Computed values

| Compound | Space group | Functional | Cell volume per atom [Å³/atom] | measured |
|---|---|---|---|---|
| HfO2 | Pca2_1, No. 29 | SevenNet-l3i5 (machine-learned potential) | 11 | HfO2 (P21/c): volume = 11.53 Å³/atom (diffraction) |
| magnetite (Fe3O4) | Fd-3m | PET-OMat-S (machine-learned potential) | 11 | volume = 10.57 Å³/atom (diffraction) |